First-principles data

Ca3InO (Pm-3m); HSE06; density of states N(E) averaged over approximately EF ± 0.2 eV: 0.510 states/eV per atom
MgMoN2 (P63/mmc); r²SCAN; cell length a: 2.911 Å; c: 10.52 Å; theoretical density: 6.379 g/cc; average nearest-neighbor distance: 2.127 Å; vs experiment: a = 2.911, c = 10.55 Å (298 K, diffraction)
Hg4ZnSe2Te3 (Imm2); PET-OMat-S (machine-learned potential); enthalpy of formation: -0.2 eV per atom
HfSnGe2O8 (I-4); PBEsol (remark: without LO-TO splitting); top zone-centre optical mode: 766 cm⁻¹
Be2Zr (P6/mmm); HSE06; enthalpy of formation: -0.2 eV per atom
K2NaOI (P4/mmm); r²SCAN; conduction-band effective mass: 0.36 m_e
La2SiO5 (I41/amd); r²SCAN (remark: doubtful); hole effective mass (harmonic mean over directions): 3.175 m_e
Ag2AlBS4 (I-4), (001)-plane biaxial strain: +0.75%; r²SCAN; volume per atom: 19 Å3/atom